When LiNiO2 (R-3m) is measured, the band gap is 0.4 eV (powder). Calculations on LiNiO2 (space group #14) with r2SCAN+U yield a calculated smallest direct band-gap energy Eg,dir of 0.86 eV.